First-principles data

r²SCAN+rVV10 predicts that Hf2ReAl(331) surface (Fm-3m, cubic) has a work function of 4.24 eV.
Our DFT code (r²SCAN) predicts that BAs:Be ([Be] = 10^19.43 cm⁻³, growth temperature 700 °C, anion share 0.25) has a log10 of the holes per cm³ of 19.43, an acceptor level of 0.0464 eV and a supersaturation of 0.170 eV.
DFT-r2SCAN predicts that Y3Pd5 (Cmcm, orthorhombic) has a net magnetic moment of 0.00 μB/atom.
Our DFT code (PBEsol) predicts that BN: monolayer hexagonal BN with 1 Al and 4 C added, and 1 B removed, structure ac2d2f has an energy from the start of 1.01 eV.
DFT-r2SCAN predicts that Ti2CuN(10-12) surface (P6_3/mmc, hexagonal) has a surface energy of 1.86 J/m2.
VASP (PBE) gives the NV⁻ center in 3C-SiC with C at the cap site and Sn at both the side and back sites under (0, +2, +2)% strain a zero-field splitting D of 1777 MHz, a rhombic splitting E of 113 MHz, a contact coupling a of ¹³C at C1 of 99.3 MHz and a dipolar coupling b of ¹³C at C1 of 15.8 MHz.
VASP (PBE) predicts that the TiC electrode on a dielectric bilayer of 1.8 nm HfO2 and 0.4 nm SiO2 with 1 aluminum, 2 nitrogen and 4 hafnium atoms in the capping, oxygen and contact planes respectively has a threshold voltage of -0.389 V, a channel charge of 24.1 10¹²/cm² and an effective work function of 3.80 eV.
DFT-r2SCAN predicts that SrSn3S4 (R3, rhombohedral) has a density of 4.35 g/cm³, an energy above competing phases of 20 meV/atom and a cohesive energy of 3.89 eV/atom.
DFT-r2SCAN predicts that the (10-10) surface of Ba2RhPt (P-3m1) has a surface energy of 0.60 J/m2.
HSE06 (33% exact exchange in cubic BN) defect energies in mass action gives BP, doped with 10^19.9 cm⁻³ Si, grown at 1100 °C with anion share 0 a log10 of the holes per cm³ of 19.55, a log10 of the solubility per cm³ of 18.98 and a supersaturation of 0.394 eV.
HSE (33% exact exchange) defect energies in mass action gives SnS:Tl ([Tl] = 10^20.03 cm⁻³, growth temperature 700 °C, anion share 1) a log10 of the holes per cm³ of 20.07 and a log10 of the compensating charge per cm³ of 17.38.
DFT-HSE06 gives cubic perovskite BaPaO3 a calculated least direct gap of 1.46 eV.
r²SCAN+rVV10 gives TlScTe2 (R-3m, rhombohedral) a volume of 31.1 Å³/atom.
DFT-r2SCAN gives CaAu2Si2 (I4/mmm) a net magnetic moment of 0.00 μB/atom.
r²SCAN+rVV10 predicts that LuIr2Ge2 (I4/mmm, tetragonal) has a net magnetic moment of 0.00 μB/atom.
r²SCAN+D4 predicts that GdIBrCl (P-1, triclinic) has a net magnetic moment of 0.00 μB/atom.
When Ba2LaNbO6 (C2/m) is measured, the volume is 16.10 Å³/atom (diffraction). DFT-r2SCAN gives Ba2LaNbO6 (P2_1/c, monoclinic) a volume of 16.2 Å³/atom.
DFT-HSE06 predicts that Y2HfS5 (Pnma) has a calculated band gap of 2.05 eV.
VASP (PBEsol) gives CdTe:Li ([Li] = 10^19.3 cm⁻³, growth temperature 1000 °C, anion share 0.9) a log10 of the holes per cm³ of 19.31, an acceptor level of 0.0498 eV, a log10 of the solubility per cm³ of 21.42 and a supersaturation of -0.518 eV.
DFT-r2SCAN gives YNi4Cu (P6_3/mmc, hexagonal) a largest atomic moment of 0.32 μB, a magnetisation of 0.15 T, a size of the spin polarisation at Fermi level of 44 % and a lead of parallel spins over the best other order of 8 meV per magnetic atom.
In the lab, Mo (Im-3m) shows a density of 10.2 g/cm³ (bcc, 298 K) and a cohesive energy of 157.5 kcal/mol (298 K). DFT-PBE predicts that bcc molybdenum has a density of 10.09 g/cm³, an energy above competing phases of 2 meV/atom, a cohesive energy of 6.31 eV/atom and a states at Fermi level of 0.61 per eV per atom.
DFT-r2SCAN gives PtPb3 (Cmcm, orthorhombic) a volume of 26.9 Å³/atom.
learned potential, on a structure that it relaxed and DFT didn't gives the (100) surface of Cu2MnAl Heusler alloy (Fm-3m) an adsorption energy of H by a learned potential, which relaxed the structure of -0.35 eV.
GW (G₀W₀@r²SCAN) predicts that Sr2TeF2 (I4/mmm, tetragonal) (start: r²SCAN) has a calculated band gap of 4.21 eV.